Simulation summary

## Al₄N₃P (space group P3m1)
r²SCAN-L results
volume: 12.4 Å³/atom

## cubic tantalum carbide, biaxially strained by -1.5% in the (110) plane
DFT-r2SCAN results
volume: 10.9 Å³/atom
experiment: unstrained TaC (Fm-3m): volume = 11.04 Å³/atom (diffraction)

## Hf₄RhPd (space group P4/mmm)
DFT-r2SCAN results
volume: 18.9 Å³/atom

## 10H-zinc sulphide (space group P6₃mc)
r²SCAN+D3(BJ)-ATM results
volume: 19.4 Å³/atom
experiment: volume = 19.76 Å³/atom (10-layer polytype, diffraction)

## FrAu₃S₂ (space group P3̄m1)
DFT-r2SCAN results
volume: 30.9 Å³/atom

## Y3ScO (space group Pm-3m)
DFT-HSE06 results
volume: 23.3 Å³/atom

## Zr5Si (space group R32)
PET-OMat-S (machine-learned potential) results
volume: 21.4 Å³/atom

## Nb₂VSi₂ (space group P4/mbm)
r²SCAN+SOC results
volume: 15.0 Å³/atom